| formula | space group | case | theory | result | measured |
|---|---|---|---|---|---|
| Au₂SrGeO₄ | I222 | - | evGW0@r2SCAN | absorption edge at α = 10 μm⁻¹ 3.486 eV; R(589 nm) 17.04 %; refractive index at 589 nm 2.406; 589 nm extinction coefficient 0.000; refractive index at 193 nm 2.016; 193 nm extinction coefficient 0.923 | - |
| ZrPbO₃ | Amm2 | uniaxial strain ∥ [001]: -0.75% | r2SCAN+SOC | volume per atom 14.6 Å^3/atom | unstrained ZrPbO3 (Amm2): volume 14.36 Å³/atom (diffraction) |